[RPA@PBEsol] RuCo₂Al₃ (P4/mmm) (remark: doubtful: it includes the strain energy of another functional's geometry): formation energy = -0.55 eV per atom
[PET-OMAD-S (machine-learned potential)] Sc₃RuIr₂In₃ (P-62m): formation energy = -0.58 eV per atom
[r²SCAN] MgPt₆Ga (P4/mmm): formation energy = -0.55 eV per atom
[MS2] Sn₃GeSi₈ (Cm) (remark: doubtful: it includes the strain energy of another functional's geometry): formation energy = 0.25 eV per atom
[MS-B86bl] TiVPtTe6 (Cm) (remark: doubtful: it includes the strain energy of another functional's geometry): formation energy = -0.50 eV per atom
[GGA-PBEsol] HfCr₄In₃ (P4/mmm): formation energy = 0.37 eV per atom
[GGA-PBEsol] TaCu₃ (P6₃/mmc): formation energy = 0.16 eV per atom
[rSCAN] Ge2SeTe (P21/m) (remark: doubtful: it includes the strain energy of another functional's geometry): formation energy = -0.08 eV per atom
[PET-OMat-S (machine-learned potential)] HfPd₅ (Cmmm): formation energy = -0.64 eV per atom
[HSE] Na₄ZnSb₂ (R-3m): formation energy = -0.43 eV per atom
[GGA-PBEsol] Al₃BN₂P₂ (P3m1): formation energy = -0.71 eV per atom
[LDA] TiCo (Pnma) (remark: doubtful: it includes the strain energy of another functional's geometry): formation energy = -0.38 eV per atom; vs experiment: TiCo (Pm-3m): formation enthalpy -82.6 kJ/mol (298 K, direct synthesis calorimetry)
[N12] CoNi₃Ag₂ (P3m1) (remark: doubtful: it includes the strain energy of another functional's geometry): formation energy = 0.19 eV per atom
[GGA-PBEsol] Ba₂GaBi₂ (Cmc2₁): formation energy = -0.69 eV per atom
[revTPSS] cubic RbCdCl₃ (remark: doubtful: it includes the strain energy of another functional's geometry): formation energy = -1.48 eV per atom; vs experiment: RbCdCl3 (Pnma): formation enthalpy -856.3 kJ/mol (by solution calorimetry)
[r²SCAN] TiWGe (P4/nmm): formation energy = -0.31 eV per atom
[r²SCAN] MgHg3S2Se2 (R3m): formation energy = -0.40 eV per atom
[WC] Rb₂AgCl (Cmcm) (remark: doubtful: it includes the strain energy of another functional's geometry): formation energy = -0.91 eV per atom
[WC] KAgH3 (I4/mmm): formation energy = -0.04 eV per atom
[PET-MAD-S 1.6 (machine-learned potential)] Ba₃Li₃CdAu₄ (Cm): formation energy = -0.60 eV per atom
[HSE] Pb₃SnSe₄ (C2/m): formation energy = -0.56 eV per atom
[r²SCAN] CsRbLi₂SSe (Amm2): formation energy = -1.20 eV per atom
[MS0] SrPdAl (P-62m): formation energy = -0.56 eV per atom
[r²SCAN] In₇P₄Sb₃ (R3m): formation energy = -0.25 eV per atom